Simulation summary

compound & space group & system & functional & remark & result & experiment \\
\hline
LiLa2RuO6 & P2_1/c & (011) face & r²SCAN & may be polar & surface energy 1.12 J/m2 & - \\
ScNi2In & Fm-3m & (111) face, spin-restricted & r²SCAN & - & surface energy 1.68 J/m2 & - \\
CeRuRh & Imma & (100) face & r²SCAN & - & surface energy 1.46 J/m2 & - \\
TbNb2Al4 & I4/mmm & (112) face & r²SCAN & - & work function 3.88 eV & - \\
LiPd6Pt & Fm-3m & (110) face & r²SCAN & - & surface energy 1.78 J/m2 & - \\
NdVO4 & I41/amd & - & HSE & 4f levels left out & calculated band gap 4.52 eV & optical gap 3.72 eV (at room temperature, by reflectance and optical absorption, on a single crystal) \\
BaLa2ZnO5 & Pnma & - & r²SCAN & - & volume 15.8 Å³/atom & BaLa2ZnO5 (I4/mcm): volume 15.38 Å³/atom (diffraction) \\
Sr2Pt5Cu5 & Pmmm & - & r²SCAN & - & density 11.94 g/cm³; energy above competing phases -4 meV/atom; cohesive energy 4.82 eV/atom; states at Fermi level 0.34 per eV per atom & - \\
ordered Mo2Ga0.5Al0.5C & P-6m2 & - & r²SCAN & - & bulk modulus 202 GPa & - \\
MgZnSnO4 & P4322 & - & r²SCAN & - & bulk modulus 156 GPa & - \\
RbPrB12Cl & Imm2 & no spin & r²SCAN & - & energy of formation -0.12 eV/atom & - \\
Ti3WC4 & R-3m & - & r²SCAN & - & elongation of the equilibrium shape 1; flatness of the equilibrium shape 1; share of the equilibrium shape on its main form of face 100 %; mean surface energy of the equilibrium shape 1.599 J/m²; formation energy of a 5 nm particle -0.598 eV per atom; sphericity of the equilibrium shape 0.81 & - \\
CuGa5Se8 & P-42m & - & an optimally tuned hybrid with spin-orbit coupling & - & calculated band gap 1.85 eV & - \\
Cs3TlBi2 & Ibam & - & r²SCAN+rVV10 & - & volume 49.0 Å³/atom & - \\
Ca3Sn2O7 & Cmc21 & - & HSE & - & calculated band gap 4.45 eV & - \\
Zr4Pt2N & Fd-3m & - & r²SCAN & - & energy of formation -1.32 eV/atom & - \\